Computed values

Q: What does HSE03 give for orthorhombic B₄N₃P (space group No. 25)?
A: The calculated E_gap is 1.22 eV.

Q: What does GGA-PBEsol give for trigonal PbMg₂Se₃ (lead magnesium selenide) (space group No. 164)?
A: The volume is 22.9 Å³/atom.

Q: What does SCAN give for cubic Pb₃HgVP₄ (lead mercury vanadium phosphide) (space group No. 215) (remark: doubtful: it includes the strain energy of another functional's geometry)?
A: The E_f is 0.18 eV per atom.

Q: What does PET-MAD-S 1.6 (machine-learned potential) give for monoclinic Mg₁₀TlCd intermetallic (space group No. 5) (remark: without LO-TO splitting)?
A: The highest-frequency Γ mode without LO–TO splitting is 262 1/cm.

Q: What does GGA-PBE give for hexagonal ordered SnSe₀.₅Te₀.₅ (space group No. 187)?
A: The E_f is -0.30 eV per atom.

Task: estimate the GGA-PBE result for tetragonal Ba₂HfZrO₆ (barium hafnium zirconium oxide) (space group No. 123).
Answer: volume 15.1 Å³/atom

Q: What does PET-OMAD-S (machine-learned potential) give for ZrTa2TiSi4 (space group Pmm2) (remark: doubtful: it relaxed to a cell whose proportions differ from the given one's by over 8%)?
A: The bulk modulus B is 149 GPa.

Q: What does GGA-PBEsol give for Ag3CuSn2 (space group Immm)?
A: The E_f is 0.03 eV per atom.

Experiment gives In2Si2O7 (C2/m) a = 6.626, b = 8.604, c = 4.707 Å (single crystal, 300 K, single-crystal X-ray diffraction, on the paper's own axes). Experiment gives In2Si2O7 (C2/m) at ambient pressure a density of 5112 kg/m³.
Task: estimate the GGA-PBE result for thortveitite-type In₂Si₂O₇ (P = 5 GPa).
Answer: cell parameter a 6.659 Å, lattice parameter b 8.635 Å, length of lattice vector c 4.715 Å, crystal density 4.991 g/cc, average nearest-neighbor distance 1.721 Å and mean distance d_avg of the 4 nearest atoms from the Si site 1.634 Å

Task: estimate the WC result for rhombohedral Ti₃InO₆ (titanium indium oxide) (space group No. 146) (remark: doubtful: it includes the strain energy of another functional's geometry).
Answer: E_f -2.54 eV per atom

Q: What does Stillinger-Weber (force field) give for rhombohedral ordered Hg₀.₅Zn₀.₅Se (space group No. 160) (+2% (0001) biaxial strain, out-of-plane dimension fixed) (remark: without LO-TO splitting)?
A: The highest-frequency Γ mode without LO–TO splitting is 304 1/cm.

Q: What does GGA-PBE give for orthorhombic ordered Ga₀.₅Al₀.₅Sb (space group No. 26) ([100]–[010] shear strain: +3.6%)?
A: The energy difference ΔE with respect to the unstrained lattice is 3.605 meV/atom and the shear stress component is 1.062 GPa.